First-principles data

Q: What does r2SCAN, of the electrons alone, at long wavelengths give for Sr3Be4N4Te (space group I4/mcm)?
A: The real part of the refractive index is 2.316 and the Δn is 0.011.

Task: estimate the r2SCAN, of the electrons alone, at long wavelengths result for Sr$_{2}$SiSe$_{4}$ (space group P2$_{1}$).
Answer: real part of the refractive index 2.252 and Δn 0.014

Task: estimate the r2SCAN, of the electrons alone result for Ba$_{3}$Lu$_{2}$O$_{5}$Se (space group P4/mmm).
Answer: real part of the refractive index 2.108 and Δn 0.028

Q: What does r2SCAN, of the electrons alone, at long wavelengths give for InO(OH) (space group Pmn21)?
A: The real part of the refractive index is 1.962 and the Δn is 0.017.

Q: What does PBE-D4 give for ZIF(Zn) with Br at each of ligand sites 2, 4 and 5?
A: The optical index n is 1.539, the static dielectric constant ε$_{s}$ is 2.70 and the maximum diameter of a sphere that can be included is 9.47 Å.

Task: estimate the r2SCAN, of the electrons alone, at long wavelengths result for pyrite-type zinc disulfide.
Answer: real part of the refractive index 2.746 and Δn 0.000

Q: What does r2SCAN, of the electrons alone, at long wavelengths give for rhombohedral lanthanum aluminium oxide?
A: The real part of the refractive index is 2.097 and the Δn is 0.012.
Measurements on it find a refractive index of 2 (at 1240 nm, spectroscopic ellipsometry).

Q: What does r2SCAN, of the electrons alone, at long wavelengths give for BiSbBr4Cl2 (space group C2)?
A: The real part of the refractive index is 2.105 and the Δn is 0.320.

Q: What does PBE-D4 give for LAU-type SiO$_{2}$ containing 6 sulfur bridges?
A: The optical index n is 1.572, the static dielectric constant ε$_{s}$ is 3.98 and the mass density is 1.90 g cm⁻³.

Q: What does r2SCAN, of the electrons alone give for Li$_{2}$BaCaH$_{6}$ (space group P4/mmm)?
A: The real part of the refractive index is 2.151 and the Δn is 0.001.

Task: estimate the PBE-D4 result for Cd ZIF with F at position 2 and H at 4 and 5.
Answer: optical index n 1.261 and mass density 0.958 g cm⁻³

Q: What does PBE-D3 give for Zn-ZIF (2-CH$_{3}$, 4-Br, 5-Br)?
A: The optical index n is 1.525, the static dielectric constant ε$_{s}$ is 2.74 and the maximum diameter of a sphere that can be included is 8.74 Å.